optB88-vdW gives WMoS2Se2 (space group P3m1) an average volume per atom of 20.0 A^3/atom.
rigid-ion Morse (force field) predicts that ordered Mg0.5Zn0.5SiO3 (space group No. 146) has an average volume per atom of 9.2 A^3/atom.
GGA-PBEsol predicts that Pb2HfTiO6 (space group Pmm2) has an average volume per atom of 13.4 A^3/atom.
GGA-PBEsol predicts that RuCo2NiSi8 (space group No. 47) (biaxial ε∥ = +0.75%, (001) plane) has an average volume per atom of 13.2 A^3/atom.
PBE+D3(BJ) predicts that ordered W0.5Mo0.5S0.75Se1.25 (space group No. 156) has an average volume per atom of 18.8 A^3/atom.
MEAM (force field) predicts that L12 MnNi3 (space group Pm-3m) has an average volume per atom of 11.3 A^3/atom. Experimentally, it has a volume of 11.60 Å³/atom (diffraction).
MACE-MPA-0 (machine-learned potential) predicts that Ga2AlPAs2 (space group P3m1) has an average volume per atom of 22.6 A^3/atom.
GGA-PBE gives MgAl4 (space group No. 166) an average volume per atom of 17.6 A^3/atom.
DFT-LDA predicts that ordered In1.5Al0.5O3 (space group No. 146) (biaxial ε∥ = +1.6%, (0001) plane) has an average volume per atom of 11.5 A^3/atom.
GGA-PBE gives ScAlPAs (space group No. 25) an average volume per atom of 24.8 A^3/atom.
GGA-PBE gives fluorite-type copper dialuminide an average volume per atom of 16.1 A^3/atom. When CuAl2 (I4/mcm) is measured, the volume is 14.96 Å³/atom (diffraction).
r2SCAN+rVV10 gives ZrSnO4 (space group Cmmm) (-3% biaxial strain in the (010) plane) an average volume per atom of 11.8 A^3/atom.
GGA-PBEsol predicts that Li2InSn (space group No. 225) (pressure: 6 GPa) has an average volume per atom of 16.9 A^3/atom.
MACE-MPA-0 (machine-learned potential) predicts that Co3NiSi8 (space group Cmmm) (at 5 GPa) has an average volume per atom of 12.7 A^3/atom.
r²SCAN gives SrRuO3 (space group Pnma) (+2.4% biaxial strain in the (100) plane) an average volume per atom of 12.3 A^3/atom. In experiments on unstrained SrRuO3 (Pnma), the volume is 12.08 Å³/atom (diffraction).
MACE-MPA-0 (machine-learned potential) predicts that tetragonal barium dioxide has an average volume per atom of 17.4 A^3/atom. Experimentally, it has a volume of 16.33 Å³/atom (diffraction).